GaY5N6 (Amm2) by LAK → theoretical min. direct gap 1.306 eV
GeSi2O6 (C222), P = 6 GPa by PBE0@PBE → theoretical min. direct gap 7.571 eV
InAlPSb (Pmm2), +1.5% biaxial strain in the (010) plane by WC → theoretical min. direct gap 0.238 eV
1T-tin diselenide (P-3m1) by HSE06@PBE → theoretical min. direct gap 1.451 eV [experiment: smallest direct gap 1.97 eV (CdI2 type, single crystal, 77 K, allowed direct transitions, optical absorption edge)]
ordered W0.25Mo0.75S2 (P-6m2), biaxially strained by +2% in the (0001) plane by HSE06@PBE → theoretical min. direct gap 1.884 eV
Cd3Hf2SnO9 (P3m1), lattice parameters set to Pb3Hf2SnO9 values by PBEsol → theoretical min. direct gap 0.373 eV
GaB5N4P2 (Cm) by HSE06@PBE → theoretical min. direct gap 2.403 eV
Na2SeO (P-6m2), at 2.5 GPa by HSE06@PBE → theoretical min. direct gap 1.292 eV
tantalum pentoxide (Cmmm), +3% axial strain along [001] at fixed cross-section by HSE06@PBE → theoretical min. direct gap 4.249 eV [experiment: unstrained Ta2O5 (Amm2): band gap 4.0 eV (powder, diffuse reflectance)]
rock-salt barium sulfide (Fm-3m) by HSE06@PBE → theoretical min. direct gap 3.278 eV [experiment: smallest direct gap 3.94 eV (NaCl type, single crystal, 2 K, direct gap at X point)]
titanium dioxide (P3121), -0.5% [11-20] uniaxial strain by PBE0 → theoretical min. direct gap 5.932 eV [experiment: unstrained TiO2 (anatase, I41/amd): smallest direct gap 3.5 eV]
ordered Si0.5Sn0.5 (P3m1) by HSE06@PBE → theoretical min. direct gap 0.924 eV